crystal  symmetry  case  experimental value  method  remark  result
AlI4Na  I-4, #82  -  -  r2SCAN  -  hole mass (harmonic mean over directions) 2.136 m_e
M'-LuTaO4  P2/c  +2.4% biaxial strain in the (100) plane, other dimensions held  -  PBEsol  -  energy relative to the unstrained cell 12.04 meV/atom; mean in-plane stress, positive in tension 5.908 GPa
K3NbSeTe3  R3m, #160  -  -  PBEsol  doubtful  static permittivity 9.9
Mn4ScTi  F-43m, #216  -  -  PET-OMat-S (machine-learned potential)  -  volume 13.2 Å³ per atom
AlPtSr2  R3m, #160  +2% uniaxial deformation along [11-20]  -  PBEsol  -  density of states within about 0.2 eV of the Fermi level 0.813 states/eV per atom; mean Fermi velocity 4.088 10⁵ m/s; uniaxial stress, positive in tension 0.436 GPa
GeIrLaN  P4/nmm, #129  -  -  PET-OMat-S (machine-learned potential)  -  bulk modulus 140 GPa
MoV4  I4/m, #87  -  -  PBEsol  -  volume 13.4 Å³ per atom
GeSi2Ti2V  Cmmm, #65  -  -  AM05  -  theoretical band gap 0.00 eV
CN2Si  Pmn21, #31  +3% biaxial strain in (001), no Poisson relaxation  -  HSE06  -  theoretical band gap 2.75 eV
Ba2H2S  P-3m1, #164  -  -  PET-OMAD-S (machine-learned potential)  -  lowest optical phonon at the zone centre (negative if imaginary) 69.62 cm⁻¹
K6O2Se  P-31m  -  -  PBEsol  -  energy of formation -1.05 eV per atom
Ga6P2As3Sb  P-4m2  +1% biaxial strain in the (001) plane  -  B3PW91  -  theoretical band gap 1.50 eV
NbTa3  Immm, #71  at a pressure of 8 GPa  -  PET-OMAD-S (machine-learned potential)  -  volume 16.9 Å³ per atom
CsNdO2  R-3m, #166  at a pressure of 4 GPa  -  PBE0-1/3  -  net moment 0.75 μB per atom
Ba2MnO6Zr  Fm-3m, #225  -  -  PBEsol  not the ground state  bulk modulus 174 GPa
CCr  Fm-3m, #225  biaxially strained by +1.6% in the (110) plane  -  PET-OMat-S (machine-learned potential)  -  volume 8.6 Å³ per atom
GaMg3  Pm-3m, #221  -  -  LDA  -  density of states within about 0.2 eV of the Fermi level 0.380 states/eV per atom; mean Fermi velocity 10.34 10⁵ m/s
InS2Ta  P-6m2, #187  +1.2% uniaxial deformation along [0001]  -  PBEsol  -  resistivity at 300 K 36.6 μΩ cm
LiPS4Zn  I-4, #82  -  optical gap = 3.38 eV (at an unstated temperature)  LDA  -  theoretical band gap 2.43 eV
Rh2CdSn3  Fmmm  -  -  PBEsol  -  bulk modulus 104 GPa
Ta8Ge3C  P422  -  -  PBEsol  -  bulk modulus 225 GPa
NbVF6  I4/mmm  +1% uniaxial strain along [110], other dimensions held  -  HSE06  -  net moment 0.00 μB per atom
AlAs3Ga2InSb  Cm, #8  biaxially strained by -1% in the (100) plane  -  r2SCAN  -  energy relative to the unstrained cell 2.370 meV/atom; mean in-plane stress, positive in tension -1.506 GPa
Al3As2GaP2  P3m1, #156  -  -  HSE03  -  theoretical smallest direct gap 2.100 eV